Te3I [R-3m, No. 166]; rev-vdW-DF2; V/N 34.3 A^3/atom
Sr3Zr2O7(001) slab [I4/mmm, No. 139]; r2SCAN meta-GGA; specific surface energy 0.90 J m-2
Li2PdAu(110) slab [Fm-3m, No. 225]; r2SCAN meta-GGA; E_vac − EF 3.74 eV
YCu3As2 [P-3m1, No. 164]; r2SCAN meta-GGA; V/N 16.2 A^3/atom
Li2Nb2Rh3 [I4/mmm, No. 139]; r²SCAN+rVV10; D_calc 8.18 g/cm3; E_hull (compound itself excluded from the hull) 117 meV per atom; cohesive energy of the solid 5.19 eV/atom; electronic DOS g(EF) 0.85 per eV per atom
CsAcMo2O8 [I4/m, No. 87]; r2SCAN meta-GGA; net spin moment 0.00 μB/atom
TaP [I41md], (112) surface; r²SCAN+rVV10; specific surface energy 2.68 J m-2
α-Sr3(PO4)2; PBEsol ΔSCF, scaled to measurement; estimated energy of the first Ce³⁺ 4f–5d absorption band 4.38 eV
HfPdPb [P4mm]; r²SCAN+rVV10; D_calc 12.61 g/cm3; E_hull (compound itself excluded from the hull) 159 meV per atom; cohesive energy of the solid 5.11 eV/atom; electronic DOS g(EF) 0.69 per eV per atom
H3C–Si(O)(O)–O–Si(O)(O)–NH2 surface dimer at +0.5% strain; DFT (PBE); ΔE(strain + steric) 1.26 eV per dimer; ionization potential (IP) 3.82 eV
CaY2Pd2 [C2/m, No. 12]; r2SCAN meta-GGA; D_calc 5.58 g/cm3; E_hull (compound itself excluded from the hull) 52 meV per atom; cohesive energy of the solid 4.39 eV/atom; electronic DOS g(EF) 0.75 per eV per atom
Ra2CuO2I(0001) slab [R-3m, No. 166]; r²SCAN+rVV10; specific surface energy 0.50 J m-2
CuI:Na (N_Na = 10^18 cm⁻³, T_growth = 250 °C, anion share = 0.7); VASP (PBEsol with hybrid band edges); common logarithm of the number of holes per cubic centimeter 18.75; acceptor ionisation energy 0.150 eV; log10 of the compensating charge concentration in cm⁻³ 17.16; log10 of the solubility limit in cm⁻³ 16.31; supersaturation Δμ 0.175 eV
Si: silicon with 1 B and 1 H added, and 3 Si removed, structure 4336a6; our DFT code (PBEsol); energy referenced to the starting point -0.32 eV
MgGa2O4 [R3m, No. 160], neutral missing oxygen atom, in the oxygen-rich limit; r2SCAN meta-GGA; defect formation energy 5.26 eV
PbTi2O6(110) slab [P4_2/mnm, No. 136]; r²SCAN+rVV10; ionization potential (semilocal DFT) 7.48 eV; E_vac − E_CBM (semilocal DFT) 6.06 eV
TmCuPb [P63mc], (10-12) surface; r2SCAN meta-GGA (remark: on the Cu side of (10−12), nearest to Cu); EFS(CH4 dissociation, adjacent fragments, r²SCAN) -1.05 eV
Na8(O2)(PO4)2 [C2, No. 5]; DFT (PBEsol); ΔHf -1.97 eV/atom
AuSb2Te4 [R3m, No. 160]; r²SCAN+rVV10; net spin moment 0.00 μB/atom
Os2AlB2 [I4/mmm, No. 139]; DFT (PBE); net spin moment 0.00 μB/atom
LaGaO3 [Imma, No. 74]; r2SCAN meta-GGA; ΔHf -2.96 eV/atom
MgCo2P2 [I4/mmm, No. 139]; r2SCAN meta-GGA (remark: the magnetic order is undecided); net spin moment 0.00 μB/atom
ScSb2O4Cl [P4/mmm, No. 123]; HSE06 hybrid DFT; computed electronic band gap 2.00 eV
orthorhombic CsPbBr3; r²SCAN+rVV10; net spin moment 0.00 μB/atom
AsTe3 [C2/m], no spin; r²SCAN+rVV10; D_calc 6.39 g/cm3; cohesive energy of the solid 2.59 eV/atom
Cs2Rb6Sb2O9 [C2/m, No. 12]; r2SCAN meta-GGA; ΔHf -1.59 eV/atom
WS2:Nb (N_Nb = 10^18 cm⁻³, T_growth = 900 °C, anion share = 0.95); our DFT code (r²SCAN) (remark: in holes, at the solubility limit); base-10 logarithm of the doping limit per cm³ 20.65
PbInF7 [P2_1, No. 4]; r²SCAN+rVV10 (remark: or more); maximum eigenvalue of the hole effective-mass tensor 50 m₀
CsTlF2 [P21/m]; HSE06 hybrid DFT; computed electronic band gap 4.70 eV
LaFe2P2 [I4/mmm, No. 139]; r2SCAN meta-GGA; net spin moment 0.00 μB/atom
Pd2Pt3Ga [Cm, No. 8]; r2SCAN meta-GGA; net spin moment 0.00 μB/atom
Nb3Co4As4 [Cmm2, No. 35]; r2SCAN meta-GGA; highest magnetic moment on any atom 0.59 Bohr magnetons